Calculated properties

Q: What does DFT (PBEsol) give for FeCoNi in I4mm?
A: The K0 is 212 GPa.
In experiments on FeCoNi (alloy, Fm-3m), the bulk modulus is 177 GPa (from single-crystal sound velocities).

Task: estimate the DFT (PBEsol) result for TiWAl in P63/mmc.
Answer: K0 185 GPa

Q: What does SevenNet-0 (machine-learned potential) give for Al3GaTe6 in P1?
A: The K0 is 21 GPa.

Task: estimate the DFT (PBEsol) result for Y4MoAl3 in I4/mmm.
Answer: K0 76 GPa

Q: What does DFT (PBEsol) give for Ta2Nb2AsBi3 in No. 25?
A: The K0 is 134 GPa.

Q: What does SevenNet-0 (machine-learned potential) give for PbLa2TiO6 in No. 148?
A: The K0 is 97 GPa.

Task: estimate the DFT (PBEsol) result for TiSi3C4 in No. 156.
Answer: K0 204 GPa

Task: estimate the DFT (PBEsol) result for Co4Ni5PtCu2 in No. 139.
Answer: K0 225 GPa

Q: What does PET-OMat-S (machine-learned potential) give for Sc3PtZn2 in No. 164?
A: The K0 is 93 GPa.

Task: estimate the SevenNet-l3i5 (machine-learned potential) result for PdInSb in No. 156 (remark: doubtful: it relaxed to a cell whose proportions differ from the given one's by over 8%).
Answer: K0 77 GPa

Task: estimate the DFT (PBEsol) result for AgSeO3 in P21/m.
Answer: K0 82 GPa

Task: estimate the rVV10 result for Mo2ReSSe5 in No. 8.
Answer: K0 48 GPa

Task: estimate the DFT (PBEsol) result for In3GaTeSeS2 in Pm (remark: doubtful: it relaxed to a cell whose proportions differ from the given one's by over 8%).
Answer: K0 34 GPa

Task: estimate the PET-OMAD-S (machine-learned potential) result for YHfAu4 in P4/mmm.
Answer: K0 133 GPa

Q: What does DFT (PBEsol) give for BaCa3Ag4Sn4 in C2?
A: The K0 is 53 GPa.

Task: estimate the DFT (PBEsol) result for Sn3Si11 in I-4m2.
Answer: K0 78 GPa